CoPt2Ni in I-4m2 | SevenNet-l3i5 (machine-learned potential) | isotropic shear modulus μ (Hill approximation) 74.63 GPa | Hill-averaged Young's modulus 202.6 GPa | elastic stiffness constant C11 281.5 GPa | elastic stiffness constant C12 219.3 GPa | elastic stiffness constant C13 207.2 GPa | elastic stiffness constant C33 297.6 GPa
Al5PAs4 in I-4 | DFT-PBE (remark: without LO-TO splitting) | highest-frequency Γ mode without LO–TO splitting 397 cm^-1
trigonal CdHg5Te6 in #157, under +2.25% shear between [1-100] and [0001] | DFT-PBEsol | elastic strain energy 0.591 meV atom⁻¹ | shear stress component 0.245 GPa
β-NaHSO4 | HSE06@PBE | theoretical bandgap 7.77 eV
orthorhombic HfSiO4 in #65, -1.2% (100) biaxial strain | GW (G0W0 from PBE) | theoretical minimum vertical band gap 3.619 eV
rhombohedral Ga3AlAs4 in #160, +1.5% [1-100] uniaxial strain | DFT-PBEsol | avg. transverse strain ε_T -0.348 %
tetragonal LuTaS4 in #115 | DFT-PBEsol (remark: without LO-TO splitting) | highest-frequency Γ mode without LO–TO splitting 372 cm^-1
rhombohedral MgPbSe2 in #160 | DFT (LDA) | volume 30.4 Å^3/atom
AuCu3-type YSn3 in #221, -3.6% [111] uniaxial strain | DFT (LDA) | theoretical bandgap 0.00 eV
orthorhombic MnS in #36, -2.25% [100] uniaxial strain | revPBE | maximum local spin moment 3.959 μ_B; vs measured: unstrained MnS (α, Fm-3m): ordered moment 5 μB (for Mn, low temperature, neutron diffraction)
CsCl-type AgLi in #221 | PBE+D3(BJ) | volume 14.7 Å^3/atom; vs measured: volume 15.90 Å³/atom (diffraction)
tetragonal MgTaNbO6 in #113, -2.4% [001] uniaxial strain | optB86b-vdW | theoretical bandgap 2.44 eV
TaMoTe4, free-standing 2D crystal | DFT-PBE | work function 4.96 eV
rhombohedral MgSnSb2 in #160 | DFT-r2SCAN | volume 34.8 Å^3/atom
trigonal WMoSe2Te2 in #156, +1.5% (0001) biaxial strain | GW (G0W0 from PBE) | theoretical bandgap 0.91 eV
Sm3FeAlS7 in P63 | DFT-PBE | enthalpy of formation -1.86 eV/atom